DFT results

At the r2SCAN+rVV10 level, Zn2TeSe in R3m shows a volume of 25 Å³ per atom.

According to r2SCAN, CaY2H4O2 in P-3m1 has a volume of 12 Å³ per atom.

According to PBEsol, Sm<sub>3</sub>TaO<sub>7</sub> in Amm2, #38 has a volume of 14 Å³ per atom.

According to PBEsol, C54 NbSi<sub>2</sub> has a volume of 14 Å³ per atom. When NbSi2 (P6222) is measured, the volume is 14.60 Å³/atom (diffraction).

At the r2SCAN+rVV10 level, Ga7As5Se2Br2 in Imm2 shows a volume of 25 Å³ per atom.

According to r2SCAN+rVV10, TiWS<sub>5</sub> in Pmn2<sub>1</sub>, #31 has a volume of 19 Å³ per atom.

According to r2SCAN+rVV10, CrSI in P4<sub>2</sub>/mmc, #131 has a volume of 24 Å³ per atom.

According to r2SCAN, PbF2 in Amm2 has a volume of 16 Å³ per atom. Measurements on PbF2 (Fm-3m) find a volume of 18.02 Å³/atom (diffraction).

At the r2SCAN+rVV10 level, Hg2I3Br in Cm shows a volume of 37 Å³ per atom.

According to r2SCAN+rVV10, ThNb<sub>2</sub>Si<sub>2</sub>C in P4/mmm, #123 has a volume of 17 Å³ per atom.

At the r2SCAN+rVV10 level, RbTlI<sub>2</sub> in P4/mmm, #123 shows a volume of 45 Å³ per atom.

At the PBEsol level, half-Heusler LiMgSb in F-43m, #216 shows a volume of 24 Å³ per atom.

According to r2SCAN, SrMg<sub>4</sub>P in Cmcm, #63 has a volume of 23 Å³ per atom.

At the PBEsol level, PdZnBi in F-43m, #216 shows a volume of 21 Å³ per atom.

At the r2SCAN level, SrPdS2 in Cmcm shows a volume of 23 Å³ per atom.

According to r2SCAN, BaThF<sub>6</sub> in Pm-3, #200 has a volume of 13 Å³ per atom.